NbZn in P21/m by PET-MAD-S 1.6 (machine-learned potential) (remark: without LO-TO splitting) => ω_max(Γ) 248 1/cm
HfK2O6W in Fm-3m by PET-OMAD-S (machine-learned potential) (remark: without LO-TO splitting) => ω_max(Γ) 901 1/cm
AcBrS in P4/nmm, -1.2% axial strain in the [001] direction by r²SCAN (remark: without LO-TO splitting) => ω_max(Γ) 250 1/cm
orthorhombic zirconium molybdate, -1% axial strain in the [001] direction by GGA-PBEsol (remark: without LO-TO splitting) => ω_max(Γ) 1000 1/cm
CuHfS4Sc in Imma by r²SCAN (remark: without LO-TO splitting) => ω_max(Γ) 376 1/cm
CoSbV in F-43m, at 2.5 gigapascals by GGA-PBEsol (remark: without LO-TO splitting) => ω_max(Γ) 262 1/cm
Cu3La6Ni in Amm2 by r²SCAN (remark: without LO-TO splitting) => ω_max(Γ) 120 1/cm
CrHf2In in P4/mmm by rev-vdW-DF2 (remark: without LO-TO splitting) => ω_max(Γ) 205 1/cm
ordered In0.25Al0.75P0.75As0.25 in Pm, using the GaAl3P3As cell parameters by r²SCAN (remark: without LO-TO splitting) => ω_max(Γ) 474 1/cm
As4BeCdSi2 in I-4 by r²SCAN (remark: without LO-TO splitting) => ω_max(Γ) 472 1/cm
NbSi4TiZr2 in Pm by MACE-MPA-0 (machine-learned potential) (remark: without LO-TO splitting) => ω_max(Γ) 388 1/cm
B4 zinc oxide, -1% axial strain in the [11-20] direction by GGA-PBEsol (remark: without LO-TO splitting) => ω_max(Γ) 533 1/cm; vs lab value: ZnO (P63mc): highest zone-centre phonon 552 cm⁻¹ (the silent B1 mode, at 10 K, by inelastic neutron scattering, on a single crystal)
C4Hf2NbTi in Pmm2 by GGA-PBEsol (remark: without LO-TO splitting) => ω_max(Γ) 692 1/cm
Sr4AsP11 in P1 by PET-OMat-S (machine-learned potential) (remark: without LO-TO splitting) => ω_max(Γ) 446 1/cm
Ga3Al2P3Sb2 in Imm2, -2% biaxial strain in the (001) plane by GGA-PBEsol (remark: without LO-TO splitting) => ω_max(Γ) 422 1/cm
C5Mo2Si2Ti in P3m1 by HSE (remark: without LO-TO splitting) => ω_max(Γ) 812 1/cm